DFT results

Ta2CN (No. 187) by DFT (PBE) -> V/N 11.3 Å^3/atom
high quartz (SiO2) by PBE+D3 -> V/N 13.9 Å^3/atom; vs experimental value: volume 13.23 Å³/atom (diffraction)
Cd4SSeTe2 (No. 6) by RPBE -> V/N 33.2 Å^3/atom
alpha-FeSO4 (No. 63), under uniaxial strain of +2.4% in the [100] direction by DFT (PBE) -> V/N 12.1 Å^3/atom; vs experimental value: unstrained FeSO4 (Pnma): volume 11.81 Å³/atom (293 K, diffraction)
AlB2-type ZrB2 by DFT (r2SCAN) -> V/N 10.3 Å^3/atom; vs experimental value: volume 10.18 Å³/atom (diffraction)
Pt3Gd2Si2 (No. 55) by PBE+U -> V/N 18.3 Å^3/atom
SnGeSi2O8 (No. 47) by SevenNet-0 (machine-learned potential) -> V/N 9.6 Å^3/atom
MnCoNi6 (P4/mmm), -3% uniaxial strain along [110] by PET-OMat-S (machine-learned potential) -> V/N 10.9 Å^3/atom
ordered W0.25Mo0.75S2 (No. 44), under uniaxial strain of +1.5% in the [100] direction by PBE+D3(BJ) -> V/N 17.5 Å^3/atom
AuF (No. 225) by DFT (PBEsol) -> V/N 15.0 Å^3/atom
Al2GaIn4P7 (No. 160), under uniaxial strain of +3% in the [11-20] direction by SevenNet-0+D3(BJ) (machine-learned potential) -> V/N 23.3 Å^3/atom
ordered Sn0.5Si0.5C (No. 115), biaxial ε_∥ = +1.5%, (110) plane by DFT (PBEsol) -> V/N 13.1 Å^3/atom
FeKF4 (No. 63) by PBE+U -> V/N 16.0 Å^3/atom; vs experimental value: FeKF4 (Pmn21): volume 15.11 Å³/atom (diffraction)
ordered In0.25Ga0.75As (No. 38) by DFT (PBEsol) -> V/N 24.1 Å^3/atom
Zr2SrBaO6 (No. 123) by SevenNet-l3i5 (machine-learned potential) -> V/N 15.1 Å^3/atom
Ni2RuPtSi4 (No. 6), biaxial ε_∥ = +1.6%, (001) plane by DFT (r2SCAN) -> V/N 13.5 Å^3/atom
In2BAsSb2 (No. 6) by DFT (PBE) -> V/N 27.6 Å^3/atom
CsLiTe2 (P63/mmc), at 1.5 GPa by DFT (PBEsol) -> V/N 35.5 Å^3/atom
GeTeO4 (No. 65), at 20 GPa by PET-MAD-S 1.6 (machine-learned potential) -> V/N 10.9 Å^3/atom
ordered Mg0.25Zn0.75S (No. 221), at 7.5 GPa by DFT (PBEsol) -> V/N 15.1 Å^3/atom
AlGa2ScN4 (No. 156), biaxial ε_∥ = +1.2%, (0001) plane by DFT (PBE) -> V/N 12.4 Å^3/atom
Td-WSe2 (No. 31) by PBE+D3(BJ) -> V/N 20.4 Å^3/atom; vs experimental value: WSe2 (P63/mmc): volume 20.15 Å³/atom (diffraction)
In2CaSi2 (No. 99), biaxial ε_∥ = +3%, (001) plane by PBE+D3 -> V/N 28.7 Å^3/atom
HgPbS2 (No. 156) by DFT-LDA -> V/N 29.1 Å^3/atom